[PET-OMat-S (machine-learned potential)] rhombohedral Ge3 Pt1 Te4 Y8 (R-3m, No. 166), V_Te× defect (site 2 of 2), 32-atom supercell, referenced to the pure elements: energy of formation = 3.7 eV
[r2SCAN] rhombohedral Ca2 Pd3 Zn1 (R-3m, No. 166), Sr_Ca defect, 1 out of 8: electronic density of states near the Fermi level (within about 0.4 eV) = 0.326 states/eV per atom
[vdW-DF-cx] hexagonal Al3 Ge2 Mg3 Zn1 (P-62m, No. 189), (10-10) slab, 17.5 Å thick film (remark: doubtful: it includes the strain energy of another functional's geometry): γ_surf = 0.9 J/m^2
[HSE06] scheelite-type strontium tungstate, (101) slab, 9.8 Å thick film: calculated electronic band gap = 6.1 eV
[PBEsol] trigonal Bi1 Br6 Cs1 Ge1 (P312, No. 149), Se_Br defect, 1 out of 18: net spin magnetisation per cell = 1 μ_B, highest spin moment of any atom = 0.229 μ_B
[r2SCAN] orthorhombic Ir1 Nb1 (Pmma, No. 51), Au_Nb defect (site 2 of 2), 1 out of 12: lattice constant a = 13.74 Å, b = 2.854 Å, unit-cell edge length c = 4.839 Å, average distance from the impurity site to the 12 nearest atoms = 2.817 Å, change in average atomic volume = -0.326 %
[PBEsol] rhombohedral Cr1 Hf2 Mn3 (R-3m, No. 166), Ti_Mn defect, 1 out of 12: electronic density of states near the Fermi level (within about 0.4 eV) = 1.014 states/eV per atom, spin polarisation in the vicinity of the Fermi level = 15.84 %, net spin magnetisation per cell = 4.566 μ_B, highest spin moment of any atom = 0.780 μ_B
[r2SCAN] MnCoB2 (Pmc21), neutral B vacancy (site 1 of 2), 32-atom cell, from the pure elements: energy of formation = 0.9 eV
[HISS] HgTe (P3221): calculated max. energy gap near EF = 1.575 eV, calculated HOMO-LUMO gap = 1.575 eV [experimental value: HgTe (F-43m): band gap = 0 eV (a semimetal, at an unstated temperature)]
[r2SCAN] Si6C5Ge (C222), neutral C interstitial, 72-atom cell, from the pure elements: energy of formation = 4.2 eV
[N12] monoclinic Ba1 Ga1 O8 P2 (C2/m, No. 12): electronic density of states near the Fermi level (within about 0.4 eV) = 0.731 states/eV per atom
[HSE06] hexagonal Al1 Fe3 Sc2 (P63/mmc, No. 194), (10-10) slab, 4.3 Å thick film (remark: doubtful: it includes the strain energy of another functional's geometry): γ_surf = 1.5 J/m^2